First-principles data

formula, space group, system, method, remark, result, expt.
Mo2Ru3Ni, P3m1, +1.5% shear strain between [11-20] and [1-100], DFT-HSE06, -, calculated band-gap energy 0.00 eV, -
V2NAs, No. 194, -, PET-OMAD-S (machine-learned potential), without LO-TO splitting, highest-frequency Γ mode without LO–TO splitting 592 cm-1, -
TiP-type zirconium monoarsenide, -, -, MACE-MPA-0 (machine-learned potential), -, volume 20.5 A^3/atom, volume 20.16 Å³/atom (diffraction)
Rb2ThPbS4, No. 10, -, DFT-r2SCAN, -, hole conductivity effective mass (directional harmonic mean) 0.643 mₑ, -
Al3Ni2, No. 65, -, TM, -, calculated band-gap energy 0.00 eV, -
Cu2SiSeS3, No. 1, -, PET-OMAD-S (machine-learned potential), -, arithmetic mean of the Voigt and Reuss shear moduli 15.28 GPa; Young's modulus (Voigt–Reuss–Hill average) 41.24 GPa; VRH Poisson's ratio 0.350; longitudinal wave speed cL in a polycrystal 3.967 km s⁻¹; vt (polycrystal) 1.906 km s⁻¹; Debye temperature from elastic constants 240.6 K, -
La4O, Pm-3m, -, r²SCAN+rVV10, -, volume 27.7 A^3/atom, -
ScAlSn, I4/mmm, -, DFT-r2SCAN, -, "DOS near EF (about ±0.2 eV) 0.417 states/eV per atom; unscreened plasma energy averaged over polarisation directions 3.631 eV; Drude ħω_p (ab-plane component) 3.536 eV; bare c-axis plasma frequency ωp,c 3.814 eV; directionally averaged resistivity–mean free path product 19.68 10⁻¹⁶ Ω m²; basal-plane ρλ 21.30 10⁻¹⁶ Ω m²", -
Au3In, No. 221, -, DFT-HSE06, without LO-TO splitting, highest-frequency Γ mode without LO–TO splitting 132 cm-1, -
BaIr, No. 166, -, r²SCAN+D3(BJ), doubtful, DOS spin polarization near EF -23.21 %, -
RhZn2In, I-4m2, -, DFT (LDA), -, DOS near EF (about ±0.2 eV) 0.302 states/eV per atom; ⟨vF⟩ 6.870 10⁵ m/s, -
HfCu4Al, No. 216, -, DFT-PBEsol, -, unscreened plasma energy averaged over polarisation directions 3.844 eV; directionally averaged resistivity–mean free path product 14.14 10⁻¹⁶ Ω m²; VRH Poisson's ratio 0.338; longitudinal wave speed cL in a polycrystal 4.943 km s⁻¹; vt (polycrystal) 2.444 km s⁻¹; Debye temperature from elastic constants 343.7 K, -
HfTa2MoO6, No. 146, -, DFT-PBEsol, doubtful: two programs disagree under PBEsol, magnetization M 0.13 μB/atom, -
tetragonal scheelite bismuth orthovanadate, No. 88, -, MACE-MPA-0 (machine-learned potential), without LO-TO splitting, highest-frequency Γ mode without LO–TO splitting 798 cm-1, "BiVO4 (monoclinic fergusonite-type (scheelite-derived), C2/c): highest zone-centre phonon 830 cm⁻¹ (single crystal, 300 K, Raman spectroscopy)"
Y2OS2, No. 36, -, HISS, -, calculated band-gap energy 3.71 eV, -
CuHg2AlS4, I-4, -, DFT-HSE06, -, calculated band-gap energy 1.40 eV, -
Co2Al2PbSi, No. 74, with the lattice vectors of Co2Al2SiGe, DFT-HSE06, -, calculated band-gap energy 0.00 eV, -
D022 niobium trialuminide, -, -, AM05, -, DOS near EF (about ±0.2 eV) 0.164 states/eV per atom; ⟨vF⟩ 2.926 10⁵ m/s, -
B2NP, No. 122, pressurized to 6 GPa, GFN1-xTB (tight binding), -, volume 8.5 A^3/atom, -
Ba2CdTeO6, No. 148, "(0001)-plane biaxial strain: +3.6%, cell clamped out of plane", DFT-PBEsol, -, calculated band-gap energy 1.00 eV, "unstrained Ba2CdTeO6 (I4/m): band gap 3.3 eV (powder, diffuse reflectance)"
Bi2S2Se, No. 166, -, rev-vdW-DF2, -, hole conductivity effective mass (directional harmonic mean) 0.257 mₑ; arithmetic mean of the Voigt and Reuss shear moduli 24.13 GPa; Young's modulus (Voigt–Reuss–Hill average) 60.17 GPa; C11 89.14 GPa; C12 26.64 GPa, -
Ca2IrH5, I4mm, on the lattice of Sr2IrH5, DFT-PBEsol, -, softest optical mode frequency at q = 0 (negative if unstable) 107.4 cm-1, -
TiTa4, No. 166, biaxially strained by -2.4% in the (0001) plane, mBEEF, -, volume 16.8 A^3/atom, -
ScMo5, No. 12, pressurized to 12 GPa, WC, -, DOS near EF (about ±0.2 eV) 0.656 states/eV per atom, -